{"formula": "alpha-Si₃N₄", "case": "-1.5% biaxial strain in the (11-20) plane, other dimensions held", "xc": "GFN1-xTB (tight binding)", "theoretical minimum direct energy gap [eV]": 4.859, "experimental value": "unstrained Si3N4 (P31c): optical gap = 5.6 eV (powder, diffuse reflectance edge)"}